We ran hybrid DFT (HSE06) on SnCuTb3Se7 [P6_3] (remark: 4f levels left out) and found that its calculated VBM–CBM gap is 1.97 eV. When In2Ba3O6 [I4/mmm] is calculated with DD-r²SCANH with spin-orbit coupling, the calculated VBM–CBM gap is 2.96 eV. Experiment gives In2Ba3O6 (I4/mmm) a band gap of 2.8 eV (tetragonal, powder).